cubic FrKLaAgCl<sub>6</sub> (F-43m) by r2SCAN -> computed minimum direct band gap 4.042 eV
Ti2TaMoC3 (P-1), -1% biaxial strain in the (010) plane by r2SCAN -> cell volume per atom 12 Å³/atom
MgS (P42/mnm) by BEEF-vdW -> cell volume per atom 24 Å³/atom [expt.: MgS (Fm-3m): volume = 17.61 Å³/atom (diffraction)]
monoclinic NiMo<sub>2</sub>Si<sub>2</sub> (C2/m) by PET-OMat-S (machine-learned potential) -> cell volume per atom 13 Å³/atom
rhombohedral Pd<sub>3</sub>InSnBi (R3) by OFR2 (remark: doubtful) -> electronic density of states near the Fermi level (within about 0.2 eV) 0.386 states/eV per atom
Co3Pd2Si5 (C2/m) by MACE-MPA-0 (machine-learned potential) -> Hill-averaged shear modulus G<sub>H</sub> 51.83 GPa, E<sub>VRH</sub> 140.2 GPa, Poisson's ratio ν<sub>H</sub> in the Hill approximation 0.353, longitudinal sound speed in the polycrystalline material 5.727 km s⁻¹, S-wave velocity of the polycrystalline material 2.733 km s⁻¹, elastic-constant Debye temperature T<sub>D</sub> 392.4 K
tetragonal Ta<sub>3</sub>MoO<sub>8</sub> (I4/mmm) by r²SCAN+D3(BJ)-ATM -> net magnetization 0.4 μB/atom
cubic potassium hexachlorostannate (Fm-3m) by GW (G0W0@PBEsol) -> computed E<sub>gap</sub> 4.9 eV
hexagonal Hf<sub>2</sub>N<sub>2</sub>Se (P6<sub>3</sub>/mmc), +0.8% (0001) biaxial strain by DD-PBE0 -> computed minimum direct band gap 2.458 eV
hexagonal tungsten diselenide (P-6m2), +1.5% (0001) biaxial strain by r²SCAN+D3(BJ) -> cell volume per atom 22 Å³/atom [expt.: unstrained WSe2 (P63/mmc): volume = 20.15 Å³/atom (diffraction)]
monoclinic BaSCl (C2/m) by LDA -> enthalpy of formation -2.3 eV per atom
Ti5Co2 (C2/c) by PBEsol -> lowest optical-branch frequency at the BZ center (negative for an imaginary mode) 47.93 cm^-1